First-principles data

dicobalt boride in I4/mcm, no. 140 was studied in SevenNet-l3i5 (machine-learned potential), where its atomic volume equals 8.7 Å³/atom. Experiment gives it a volume of 8.85 Å³/atom (diffraction).